Compound & Symmetry & System & Method & Remark & Result & measured \\
\hline
In5As3Se3 & Pmm2 & - & r2SCAN + SOC & The undoped crystal's own electrons and holes change the coefficient by 10 μV/K or more up to 10¹⁹ per cm³ at 600 K and up to 10¹⁹ at 900 K, and the second set's often at heavier doping and lower temperature too. Those values, of which some even have their sign reversed, hang on the gap, and on giving electrons and holes the same relaxation time. r2SCAN usually makes a gap too narrow. HSE06 gives these bands a gap of 0.85 eV & undoped carriers of each sign (300 K) 1.8e+15 per cm³; undoped carriers of each sign (600 K) 2.9e+17 per cm³; undoped carriers of each sign (900 K) 2e+18 per cm³ & - \\
SmTaO4 & P2/c & holes & r2SCAN + SOC & - & Seebeck coefficient at 900 K (doping 1e+18 per cm³) 800 μV/K; Seebeck coefficient at 900 K (doping 1e+19 per cm³) 602 μV/K; Seebeck coefficient at 900 K (doping 1e+20 per cm³) 406 μV/K; Seebeck coefficient at 900 K (doping 1e+21 per cm³) 225 μV/K & - \\
BaSmCuS₃ & Cmcm, No. 63 & conduction electrons & r2SCAN + SOC & - & Seebeck coefficient at 600 K (doping 1e+18 per cm³) -530 μV/K; Seebeck coefficient at 600 K (doping 1e+19 per cm³) -334 μV/K; Seebeck coefficient at 600 K (doping 1e+20 per cm³) -152 μV/K; Seebeck coefficient at 600 K (doping 1e+21 per cm³) -42 μV/K & - \\
Mg₄As₂O & I4/mmm, No. 139 & - & r²SCAN & without LO-TO splitting & top optical phonon 518 cm-1 & - \\
cubic Laves phase EuPt₂ & - & - & r²SCAN & - & nearest neighbours (Pt–Pt) 2.74 Å; nearest neighbours (Eu–Pt) 3.21 Å & - \\
Cs₃Nb₂Br₉ & P6₃/mmc, No. 194 & at T = 300 K & r2SCAN+rVV10 & - & lattice thermal conductivity within one 100 nm grain (a) 0.36 W/(m K); lattice thermal conductivity within one 100 nm grain (b) 0.36 W/(m K); lattice thermal conductivity within one 100 nm grain (c) 0.38 W/(m K) & - \\
CaTaWO₆ & P4₂nm, No. 102 & - & r2SCAN+U & - & vibrational free energy (50 K) 68 meV/atom; vibrational free energy (100 K) 66 meV/atom; vibrational free energy (200 K) 57 meV/atom; vibrational free energy (298 K) 41 meV/atom; vibrational free energy (600 K) -45 meV/atom; vibrational free energy (1000 K) -214 meV/atom & - \\
GeO₂N & Pm, No. 6 & - & r2SCAN+rVV10 and r2SCAN & - & strongest Raman line 479 cm-1; strongest Raman line percent of area 33; strongest Raman line efficiency 120 ×10⁻⁹ per cm per sr; total Raman efficiency 360 ×10⁻⁹ per cm per sr; mean electronic permittivity 2.58 & - \\
scheelite-type HfSiO4 & I41/a & - & r²SCAN & without LO-TO splitting & top optical phonon 900 cm-1 & HfSiO4 (I41/amd): highest zone-centre phonon 1018 cm⁻¹ (Raman spectroscopy) \\
AgZn2InS4 & I-42m & - & r²SCAN & - & largest shear thickness coupling k2 1.6 %; largest clamped film e31f 0.22 C/m²; largest harvesting figure 0.6 GPa & - \\
WO3 & P212121 & - & r²SCAN & - & largest longitudinal e 0.07 C/m²; largest longitudinal d 0.8 pC/N; largest shear d 5.7 pC/N; size of hydrostatic d 0.0 pC/N; largest longitudinal g 2.9 mV m/N; largest thickness coupling k2 0.0 % & - \\
MnTi(BO3)2 & R-3 & - & r2SCAN+U and HSE06 & - & static permittivity 15.4 & - \\
SnGeO₄ & Cmmm, No. 65 & - & r²SCAN & - & mean on site force constant (Sn) 470 N/m; mean on site force constant (Ge) 370 N/m; mean on site force constant (O) 265 N/m & - \\
Y₂Fe₂Si₂C & C2/m, No. 12 & - & r²SCAN & - & vibrational free energy (50 K) 52 meV/atom; vibrational free energy (100 K) 50 meV/atom; vibrational free energy (200 K) 39 meV/atom; vibrational free energy (298 K) 19 meV/atom; vibrational free energy (600 K) -82 meV/atom; vibrational free energy (1000 K) -272 meV/atom & - \\
SrZnSn(PO₄)₂ & P1̄, No. 2 & - & r²SCAN & - & strongest infrared line 991 cm-1; strongest infrared line's intensity 1023 km/mol; total infrared intensity 8512 km/mol; highest polar longitudinal frequency 1174 cm-1 & - \\
RbNi(CN)₂Cl & I4/mmm, No. 139 & - & r2SCAN and HSE06 & - & strongest infrared line 2202 cm-1; strongest infrared line's intensity 414 km/mol; total infrared intensity 837 km/mol; highest polar longitudinal frequency 2208 cm-1 & - \\